{"formula": "La2YbO4I", "sg": "P4/mmm, #123", "case": "(001) plane strained biaxially by +3%", "xc": "HSE06", "out-of-plane strain ε_⊥ for the (001) orientation [%]": -1.832}
{"formula": "Sn2ZrS4Se2", "sg": "C2/m, #12", "case": "(001) plane strained biaxially by -1.5%", "xc": "rev-vdW-DF2", "remark": "doubtful: the gap is so narrow that the bands may be inverted", "average electron effective mass [mₑ]": 0.75}
{"formula": "Pt4Ti2HfSb4", "sg": "Aem2, #39", "xc": "AM05", "remark": "doubtful: it includes the strain energy of another functional's geometry", "formation energy [eV atom⁻¹]": -0.69}
{"formula": "ZrSrSbPO8", "sg": "Cm, #8", "xc": "WC", "remark": "doubtful", "directional harmonic mean hole mass ⟨1/m_h*⟩⁻¹ [mₑ]": 4.141}
{"formula": "AlGa2P3", "sg": "Cm, #8", "case": "(010) plane strained biaxially by +2%", "xc": "r²SCAN", "longest Al–neighbour distance in the first coordination sphere [Å]": 2.412, "out-of-plane strain ε_⊥ for the (010) orientation [%]": -0.997}
{"formula": "AgGaBa2O4", "sg": "P4/mmm, #123", "xc": "SevenNet-0 (machine-learned potential)", "V/N [Å³ per atom]": 17.3}
{"formula": "Mn3Si", "sg": "Pm-3m, #221", "case": "at the lattice parameters of Mn3Ge", "xc": "PBEsol", "average DOS within approximately ±0.2 eV of the Fermi level [states/eV per atom]": 1.089, "avg. Fermi velocity v_F [10⁵ m/s]": 1.837, "spin polarization near the Fermi level [%]": 61.22, "isotropic shear modulus μ (Hill approximation) [GPa]": 64.42, "Young's modulus (Voigt–Reuss–Hill average) [GPa]": 173.5, "C11 [GPa]": 213.9}
{"formula": "NaNCO", "sg": "Cmcm, #63", "xc": "evGW0@r²SCAN", "calculated smallest valence-to-conduction band gap at the same k-point [eV]": 8.823}
{"formula": "Cd3ZnS4", "sg": "C2/m", "xc": "PET-OMAD-S (machine-learned potential)", "formation energy [eV atom⁻¹]": -0.53}
{"formula": "C6H16I2N2Pd", "sg": "C2/c", "experiment": "a = 7.927, b = 14.691, c = 10.531 Å (single crystal, 100 K, single-crystal X-ray diffraction, on the paper's own axes)", "xc": "r²SCAN+rVV10", "unit-cell edge length a [Å]": 7.849, "length of lattice vector b [Å]": 14.73, "c [Å]": 10.39, "mass density [g/cm³]": 2.753, "mean NN distance [Å]": 1.271, "β angle of the conventional unit cell [°]": 106.9}
{"formula": "Cd3Ti5", "sg": "Cmmm, #65", "xc": "PBEsol", "V/N [Å³ per atom]": 17.5}
{"formula": "CoNi3Ge2", "sg": "P4mm", "xc": "PET-OMat-S (machine-learned potential)", "remark": "without LO-TO splitting", "maximum zone-center phonon frequency (no LO-TO splitting) [cm-1]": 311}
{"formula": "NiN4H6O4", "sg": "C2/m, #12", "xc": "rev-vdW-DF2", "calculated bandgap [eV]": 1.73}
{"formula": "Pt2PdCo5", "sg": "R3m, #160", "xc": "EAM (force field)", "lowest optical-branch frequency at the BZ center (negative for an imaginary mode) [cm-1]": 40.25}
{"formula": "CuZnGa2In2O8", "sg": "Pm, #6", "case": "+2% uniaxial deformation along [010]", "xc": "HSE06", "calculated bandgap [eV]": 1.98}
{"formula": "Co4PbSrC4", "sg": "I422, #97", "xc": "r²SCAN", "mass density [g/cm³]": 6.101, "mean NN distance [Å]": 2.047, "unit-cell edge length a [Å]": 6.073, "c [Å]": 8.540, "avg. NN distance at the Pb site (16 neighbors) [Å]": 3.157}
{"formula": "Al5Pt2Ti", "sg": "I4/mmm, #139", "case": "+1.2% uniaxial deformation along [100]", "xc": "r²SCAN+SOC", "average DOS within approximately ±0.2 eV of the Fermi level [states/eV per atom]": 0.284}
{"formula": "CrN", "sg": "I4/mmm", "xc": "PBEsol", "magnetic moment [Bohr magnetons per atom]": 0.00}
{"formula": "CaTlO6I", "sg": "P312", "xc": "r²SCAN", "remark": "doubtful", "directional harmonic mean hole mass ⟨1/m_h*⟩⁻¹ [mₑ]": 4.609}
{"formula": "Al2MnV", "sg": "P4/mmm, #123", "case": "(001) plane strained biaxially by +3%", "xc": "OFR2", "average DOS within approximately ±0.2 eV of the Fermi level [states/eV per atom]": 0.585, "avg. Fermi velocity v_F [10⁵ m/s]": 3.325, "spin polarization near the Fermi level [%]": -21.31, "maximum local spin moment [μ_B]": 2.274}
{"formula": "C6H8N3O5Re", "sg": "P-1, #2", "xc": "optB88-vdW", "calculated bandgap [eV]": 3.27}
{"formula": "Ag3Pt3La2", "sg": "Amm2, #38", "xc": "PBEsol", "formation energy [eV atom⁻¹]": -0.51}
{"formula": "Mn4MoTi", "sg": "F-43m, #216", "xc": "r²SCAN", "V/N [Å³ per atom]": 12.3}
{"formula": "C6N6O3", "sg": "P21, #4", "case": "(001) plane strained biaxially by +0.75%", "xc": "r²SCAN+rVV10", "E(ε) − E(0) [meV/atom]": 0.073, "direction-averaged in-plane stress σ_ip (positive for tension) [GPa]": 0.143}